DFT results

GGA-PBE gives WNb2TaO8 (space group Cmm2) (remark: doubtful: it includes the strain energy of another functional's geometry) a formation energy per atom of -2.40 eV atom⁻¹.
PET-MAD-S 1.6+D3(BJ) (machine-learned potential) predicts that H3TeCCl3 (space group P21/c) (-2% [010] uniaxial strain) has a V/N of 18.7 Å³ per atom. In the lab, unstrained H3TeCCl3 (P21/c) shows a volume of 18.84 Å³/atom (diffraction).
PET-OMat-S (machine-learned potential) gives ordered Sc0.5In0.5N (space group R-3m) a V/N of 12.3 Å³ per atom.
SevenNet-l3i5 (machine-learned potential) gives h-MgO (space group P63/mmc) a V/N of 11.4 Å³ per atom. In experiments on MgO (Fm-3m), the volume is 9.28 Å³/atom (77 K, diffraction).
DFT-LDA gives SnGe6C (space group P3m1) a density ρ of 5.639 g cm⁻³, an average nearest-neighbor distance of 2.289 angstrom, a lattice parameter along the a axis of 3.867 angstrom, a lattice constant c of 12.88 angstrom and an average nearest-neighbor distance at the 4-coordinate C site of 2.212 angstrom.
MACE-MPA-0+D3(BJ) (machine-learned potential) gives GaAlSe3 (space group C2/m) a Voigt–Reuss–Hill shear modulus of 26.16 GPa and an aggregate Young's modulus Y (VRH) of 68.77 GPa.
r2SCAN meta-GGA gives FeKSiO4 (space group Pna21) a largest on-site spin moment of 4.060 Bohr magnetons.
GGA-PBEsol predicts that defect chalcopyrite ZnGa2S4 (space group I-4) (+2% biaxial strain in the (001) plane, other dimensions held) has a directional harmonic mean hole mass ⟨1/mh*⟩⁻¹ of 0.445 m0, an elastic strain energy of 4.594 meV/atom and a direction-averaged in-plane stress σip (positive for tension) of 1.907 GPa.
PET-MAD-S 1.6 (machine-learned potential) gives Zn3STe2 (space group I4/mmm) a second-order elastic constant C44 of 28.69 GPa.
LAK predicts that AlPdAg2 (space group P3m1) (external pressure of 2.5 GPa) has a DOS near EF (about ±0.2 eV) of 0.348 states/eV per atom.
r2SCAN meta-GGA predicts that FeNi (space group P4/mmm) (on the lattice of FePd) has a magnetic moment of 1.90 μB/atom. Experiment gives unstrained Fe0.5Ni0.5 (alloy, Fm-3m) a saturation moment per atom of 1.65 μB (magnetisation).
SevenNet-0 (machine-learned potential) gives Zn3AsSb (space group Pm-3m) a V/N of 23.0 Å³ per atom.
PET-OMAD-S+D3(BJ) (machine-learned potential) predicts that ordered AlSe0.5S0.5 (space group P-3m1) has a V/N of 21.9 Å³ per atom.
HSE06 hybrid DFT gives Ga2In6Te7S (space group Amm2) a theoretical min. direct gap of 0.369 eV.
vdW-DF gives InCuAgPd3 (space group P-6m2) (external pressure of 2.5 GPa) a V/N of 17.0 Å³ per atom.
HSEsol gives SiO2 (space group P42/mnm) (fixed GeO2 cell) a theoretical E_gap of 4.06 eV. In experiments on unstrained SiO2 (amorphous, fused silica), the band gap is 8.9 eV.